Within DFT (PBEsol), orthorhombic Mn₅Co in Cmmm, no. 65 is found to have a calculated VBM–CBM gap of 0.0 eV.
monoclinic RhSnTe in P2₁/c, no. 14 (at 1.5 GPa) was studied in DFT (PBEsol) (remark: doubtful: the gap is so narrow that the bands may be crossed or inverted), where its calculated VBM–CBM gap equals 0.1 eV.
Within HSE06 hybrid DFT, GeSi11 in P31m is found to have a calculated VBM–CBM gap of 1.0 eV.
monoclinic Sn₅CdTe₆ in C2/m, no. 12 (+2% strain applied along the [010] axis) was studied in r2SCAN meta-GGA, where its calculated VBM–CBM gap equals 0.0 eV.
L12 PtCo₃ was studied in DFT (PBEsol), where its calculated VBM–CBM gap equals 0.0 eV.
monoclinic AuBiTe in C2/c, no. 15 (+2.4% biaxial (001) strain at constant perpendicular cell length) was studied in HSE06 hybrid DFT, where its calculated VBM–CBM gap equals 0.5 eV.
orthorhombic FePt₂Pd in Pmmm, no. 47 was studied in HISS, where its calculated VBM–CBM gap equals 0.0 eV.
Mo3SSe5 in Cm (-1.5% biaxial strain in the (001) plane) was studied in HSE06+D3(BJ), where its calculated VBM–CBM gap equals 1.3 eV.
orthorhombic Mg₂Zn₃S₂Se₃ in Imm2, no. 44 was studied in DD-r²SCANH+SOC, where its calculated VBM–CBM gap equals 3.5 eV.
rhombohedral PdPt₃Se₈ in R3̄, no. 148 (+1.6% (0001) biaxial strain) was studied in HSE06 hybrid DFT, where its calculated VBM–CBM gap equals 0.0 eV.
Within r2SCAN meta-GGA, Ti6Nb3FeRu2 in Cmmm (-4.5% uniaxial strain along [100], other dimensions held) is found to have a calculated VBM–CBM gap of 0.0 eV.
Within SCAN+rVV10, cubic NbCu₇ in Fm3̄m, no. 225 is found to have a calculated VBM–CBM gap of 0.0 eV.
In the lab, Bi2Se2Te (alloy, R-3m) shows a band gap of 0.25 eV (ARPES at 10-80 K). Bi2Se2Te in I4/mmm was studied in DFT-LDA, where its calculated VBM–CBM gap equals 0.0 eV.
Within DFT (PBEsol), monoclinic Ni₂Ge₂TeSe in P2₁, no. 4 is found to have a calculated VBM–CBM gap of 0.0 eV.
Cs2KInH4 in Cm was studied in M08-SO, where its calculated VBM–CBM gap equals 3.0 eV.
In the lab, unstrained TaB2 (P6/mmm) shows a band gap of 0 eV (metallic, no gap). hexagonal tantalum diboride (-1.5% strain applied along the [0001] axis) was studied in HSE06 hybrid DFT, where its calculated VBM–CBM gap equals 0.0 eV.
rhombohedral carbonyl sulfide (COS) in R3m, no. 160 was studied in HSE06+D3, where its calculated VBM–CBM gap equals 6.2 eV.
Al3NbMo4 in P4/mmm (-1.5% biaxial strain in the (100) plane) was studied in mTASK, where its calculated VBM–CBM gap equals 0.0 eV.
Within r²SCAN+SOC, orthorhombic Ba₆Zn₂HgIn₃ in Immm, no. 71 is found to have a calculated VBM–CBM gap of 0.0 eV.
Ti4AuIn3 in P4/mmm was studied in HSE06 hybrid DFT, where its calculated VBM–CBM gap equals 0.0 eV.
trigonal Hf₂ZrSiC₄ in P3m1, no. 156 (P3m1 configuration, 10% heteroatomic pairs) was studied in rSCAN, where its calculated VBM–CBM gap equals 1.3 eV.
monoclinic CdSnZn₂O₄ in P2/m, no. 10 was studied in r2SCAN meta-GGA, where its calculated VBM–CBM gap equals 0.2 eV.
triclinic C₈H₅ClN₂O₆ in P1̄, no. 2 was studied in HISS+SOC, where its calculated VBM–CBM gap equals 4.2 eV.
Within DFT (PBEsol), orthorhombic ordered SrMg₀.₂₅Zn₀.₇₅ in Cmmm, no. 65 is found to have a calculated VBM–CBM gap of 0.0 eV.
Ti2Sn2S7Se in P3m1 (on the lattice of Hf2Sn2S7Se) was studied in rVV10, where its calculated VBM–CBM gap equals 0.3 eV.
tetragonal MgPt₂Al in P4/mmm, no. 123 was studied in sX-LDA, where its calculated VBM–CBM gap equals 0.0 eV.
Within DFT (PBEsol), orthorhombic MnFe₃PtNi₃ in Imm2, no. 44 is found to have a calculated VBM–CBM gap of 0.0 eV.
Within r²SCAN+rVV10, Tl2CrFCl3 in Immm is found to have a calculated VBM–CBM gap of 0.2 eV.
In the lab, AgFeS2 (I-42d) shows a band gap of 0.88 eV (nanostructure, optical measurements on nanowire ensembles). Within DFT-LDA, hexagonal silver iron sulfide (AgFeS₂) in P6₃/mmc, no. 194 is found to have a calculated VBM–CBM gap of 0.0 eV.
Within GW (G0W0@PBE), tetragonal CaTiPb₂O₆ in P4mm, no. 99 (+0.75% (001) biaxial strain) is found to have a calculated VBM–CBM gap of 1.4 eV.
As measured, LaSb (NaCl type, Fm-3m) has a band gap of 0 eV (a metal, no gap). Within BEEF-vdW, LaSb in P4/mmm is found to have a calculated VBM–CBM gap of 0.0 eV.
TiPtS2Se2 in P-3m1 was studied in B3PW91, where its calculated VBM–CBM gap equals 0.8 eV.